When In2La4O (I4/mmm) is calculated with DFT-PBEsol, the c33 is 67.17 GPa, the c44 is 7.53 GPa, the Poisson's ratio (Voigt–Reuss–Hill average) is 0.360, the longitudinal wave velocity of the polycrystalline aggregate is 3.484 km/s, the polycrystalline transverse sound velocity is 1.631 km/s and the elastic Debye temperature θ_D is 178.4 K.
When Mo2Se (P-3m1) (constrained to the Bi2Se lattice) is calculated with hybrid DFT (HSE06), the computed E_gap is 0.00 eV.
We ran PBEsol+DMFT on HfRh5Ni2 (I4/mmm) and found that its long-time d-shell moment in the paramagnet (maximum over sites) is 0.230 Bohr magnetons, its maximum instantaneous local moment of a d shell is 1.254 Bohr magnetons and its quasiparticle mass renormalization is 1.448.
We ran MACE-MPA-0 (machine-learned potential) on ordered PbS0.4Se0.2Te0.4 (I4mm) and found that its mean atomic volume is 31.7 A^3/atom.
When melilite-type MnSr2Ge2OS6 (collinear AFM, moments changing sign from one (100) plane to the next) is calculated with HISS, the computed E_gap is 4.08 eV. As measured, MnSr2Ge2OS6 (P-421m) has a band gap of 3.2 eV (powder, diffuse reflectance).
We ran DFT (r2SCAN) on CdO (Pm-3m) (3 GPa) and found that its a-axis lattice constant is 2.882 Å, its density ρ is 8.910 g/cc, its mean nearest-neighbour distance is 2.496 Å, its min. Cd–1NN distance is 2.496 Å, its d_max from Cd to its first coordination shell is 2.496 Å and its volumetric change is -1.862 %. As measured, CdO (Fm-3m) at ambient pressure has a density of 8.3 g/cm³.
When Ga5N2P2Sb (I-4m2) is calculated with DFT (r2SCAN), the mean atomic volume is 17.8 A^3/atom.
We ran PET-OMat-S (machine-learned potential) on Tl2VF4 (I4/mmm) and found that its c44 is 1.63 GPa and its Poisson's ratio (Voigt–Reuss–Hill average) is 0.396.
We ran AM05 on MgHg2ZnTe4 (Pmm2) and found that its formation energy from the elements is -0.36 eV/atom.
When GaCu2AuSc4 (R-3m) is calculated with MACE-MPA-0 (machine-learned potential), the c44 is 39.07 GPa, the Poisson's ratio (Voigt–Reuss–Hill average) is 0.267, the longitudinal wave velocity of the polycrystalline aggregate is 4.577 km/s, the polycrystalline transverse sound velocity is 2.579 km/s and the elastic Debye temperature θ_D is 323.7 K.
When IrLaSbO6 (P312) is calculated with vdW-DF2, the total magnetic moment per atom is 0.11 μB per atom.
When CuY (Cmcm) is calculated with LDA (VWN), the density of states N(E) averaged over approximately E_F ± 0.2 eV is 0.846 states/eV per atom and the average Fermi velocity is 3.131 10⁵ m/s.